## Tb(SO3)Cl [Pnma]
G0W0@r2SCAN results
remark: 4f levels left out
computed band gap by G0W0: 7.94 eV

## BaSiN2 [Cmce]
G0W0@r2SCAN results
computed band gap by G0W0: 4.61 eV
observed: band gap = 4.1 eV (powder, diffuse reflectance)

## berlinite (aluminum phosphate) [P3121]
G0W0@r2SCAN results
computed band gap by G0W0: 9.77 eV
observed: AlPO4 (phase not stated): optical gap = 8.1 eV

## Ba3SrNb2O9 [P63/m]
G0W0@r2SCAN results
computed band gap by G0W0: 5.77 eV

## Mg5HgO6 [C2/m]
G0W0@r2SCAN results
computed band gap by G0W0: 3.93 eV

## zinc sulfide [P63mc]
G0W0@r2SCAN results
computed band gap by G0W0: 3.72 eV
observed: ZnS (phase not stated): band gap = 3.54 eV (300 K, direct)

## BiZnO3 [R3]
G0W0@r2SCAN results
computed band gap by G0W0: 1.55 eV

## Na2SiAs2 [Ibam], atoms: as cut
G0W0@r2SCAN results
computed band gap by G0W0: 1.71 eV

## ScSbS3 [P21/m]
G0W0@r2SCAN results
computed band gap by G0W0: 1.70 eV

## TiSiO4 [F-43m]
G0W0@r2SCAN results
computed band gap by G0W0: 7.49 eV

## Bi3InO6 [Ia-3]
G0W0@r2SCAN results
computed band gap by G0W0: 3.57 eV

## pyrochlore samarium stannate
G0W0@r2SCAN results
remark: 4f levels left out
computed band gap by G0W0: 5.09 eV

## cubic lead hafnate [Pm-3m]
G0W0@r2SCAN results
computed band gap by G0W0: 3.73 eV
observed: PbHfO3 (perovskite, Pbam): band gap = 3.4 eV (optical measurement)

## Ti3GeO8 [Cmmm]
G0W0@r2SCAN results
computed band gap by G0W0: 3.23 eV

## CsLaTe2 [R-3m]
G0W0@r2SCAN results
computed band gap by G0W0: 2.67 eV

## Na3LiTeO5 [P-1]
G0W0@r2SCAN results
computed band gap by G0W0: 5.63 eV

## Hf3ZrO8 [P1]
G0W0@r2SCAN results
computed band gap by G0W0: 6.22 eV

## barium trisulfide [P-421m]
G0W0@r2SCAN results
computed band gap by G0W0: 3.03 eV
observed: BaS3 (P-421m): band gap = 2.51 eV (nanostructure, diffuse reflectance)

## rhombohedral K2Sn2O3 [R-3m]
G0W0@r2SCAN results
computed band gap by G0W0: 2.51 eV

## lithium beryllium silicate [Pc]
G0W0@r2SCAN results
computed band gap by G0W0: 9.85 eV

## Ca2Sb2O7 [Imma]
G0W0@r2SCAN results
computed band gap by G0W0: 4.64 eV
observed: band gap = 3.9 eV (weberite)

## Ga2(SO4)(TeO3)(OH)2 [P21/m]
G0W0@r2SCAN results
computed band gap by G0W0: 7.18 eV

## Cd5OS4 [I-4]
G0W0@r2SCAN results
computed band gap by G0W0: 1.87 eV

## ScGa(BO3)2 [R-3]
G0W0@r2SCAN results
computed band gap by G0W0: 7.87 eV